Simulation summary

formula	space group	case	functional	remark	V/N [A^3/atom]	measured
Pt10In2CS	Pmmm	-	DFT (PBE)	-	15.8	-
Fe6CoNi	Amm2	-	PET-OMat-S (machine-learned potential)	-	11.5	-
Ti2PtPdSi2	No. 31	+2% biaxial strain in the (100) plane	DFT (PBE)	-	15.2	-
CsLuTi2O6	No. 123	-	MACE-MPA-0 (machine-learned potential)	-	12.3	-
RbPdIn	No. 216	at 1.5 GPa	DFT (PBE)	-	30.2	-
P-AuBr	-	-1.2% biaxial strain in the (001) plane	PBE+D3(BJ)	-	27.0	unstrained AuBr (P42/ncm): volume = 28.02 Å³/atom (diffraction)
ordered Zr0.6Ti0.4N	No. 12	-4.5% biaxial strain in the (100) plane	DFT (PBE)	-	10.5	-
In2Ga2AlP5	No. 8	-	GFN1-xTB (tight binding)	-	23.4	-
VSnS4	No. 10	-	PBE+D3(BJ)	-	19.5	-
ordered Si1.5Ge0.5C	No. 9	+1.2% biaxial strain in the (001) plane	r2SCAN meta-GGA	-	13.5	-
CoPtNi2Si4	No. 6	-1% biaxial strain in the (010) plane	GFN1-xTB (tight binding)	doubtful: it relaxed to a cell whose proportions differ from the given one's by over 8%	13.9	-
LiMg7	No. 187	-	DFT (PBEsol)	-	22.1	-
TaNbO5	No. 11	-	DFT (PBEsol)	-	13.7	-
In4NPAs2	No. 160	-3% uniaxial strain along [0001]	MACE-MPA-0 (machine-learned potential)	-	24.8	-
Sn2OS	No. 115	-	DFT-LDA	-	20.7	-
ordered GeSe0.5Te0.5	No. 166	-	DFT (PBEsol)	-	23.6	-
HgSe	No. 154	-	optB88-vdW	-	26.3	HgSe (F-43m): volume = 27.98 Å³/atom (diffraction)
NaSb	P21/c	-	r2SCAN meta-GGA	-	29.8	volume = 29.80 Å³/atom (diffraction)
Al8P5As3	Pm	-	DFT-LDA	-	20.8	-
CaF2	Pnma	-	PET-MAD-S 1.6+D3(BJ) (machine-learned potential)	-	12.1	CaF2 (Fm-3m): volume = 13.59 Å³/atom (diffraction)
ordered Sn0.625Si0.375	No. 156	-	DFT (PBEsol)	-	28.7	-
Sc3GaAl2N6	No. 156	-	DFT (PBEsol)	-	12.4	-
GaBN2	No. 156	-	MS2	-	8.8	-
Ga2In2AsSb3	No. 6	-	DFT (PBEsol)	-	29.9	-